At the DFT-r2SCAN level, PtSnMoSe6 [P3m1] shows a calculated band gap of 0.0 eV.

At the rSCAN level, tetragonal Mn4HgO5 [I4/m] (no spin) (remark: doubtful: it includes the strain energy of another functional's geometry) shows an E − EFM (FM-initialized reference) of 2660 meV per Mn atom.

According to PET-MAD-S 1.6 (machine-learned potential), rhombohedral Ca4ZnPb2 [R-3m] has a softest optical mode frequency at q = 0 (negative if unstable) of 52.01 cm^-1.

At the DFT (LDA) level, monoclinic Co2CuAl4 [C2/m] shows a net magnetic moment μ of 0.2 μB per atom.

At the DFT-PBEsol level, Ni7Cu3 [C2/m] shows a lattice constant a of 12.57 Å, a b lattice parameter of 3.489 Å, a c-axis lattice parameter of 4.942 Å, a mass density of 9.394 g/cm³, an avg. NN distance rNN of 2.453 Å and an angle between the a and c axes of the conventional cell of 101.2 degrees.

According to optPBE-vdW, trigonal Ta3Cr2Mo4 [P-3m1] (remark: doubtful) has an electronic density of states near the Fermi level (within about 0.2 eV) of 0.611 states/eV per atom.

At the SevenNet-l3i5 (machine-learned potential) level, tetragonal ZrNb4Co [P4/mmm] shows an atomic volume of 18 Å3/atom.

According to DFT-r2SCAN, tetragonal Ca2Co2O5 [P4/mmm] (remark: not the ground state) has a formation energy from the elements of -2.0 eV atom⁻¹.

At the r2SCAN+D3(BJ) level, hexagonal krypton (Kr) [P63/mmc] shows a hole conductivity effective mass (directional harmonic mean) of 2.256 m_e.

According to MACE-MPA-0 (machine-learned potential), Y5ScIn2O2 [Amm2] has a bulk modulus B0 of 67 GPa.

At the DFT-PBEsol level, hexagonal LaFe2Ge [P63/mmc] shows an atomic volume of 18 Å3/atom.

According to DFT-HSE06, monoclinic Cu2HfTe3 [C2/m] (-3.6% uniaxial strain along [100]) has a lattice constant a of 19.65 Å, a b lattice parameter of 4.120 Å, a c-axis lattice parameter of 7.334 Å, a mass density of 7.755 g/cm³, an avg. NN distance rNN of 2.621 Å and a minimum distance from Te to its nearest neighbors of 2.594 Å. Experimentally, Cu2HfTe3 (C2/m) has a = 20.188, b = 4.054, c = 7.216 Å (crystal structure determination, on the paper's own axes).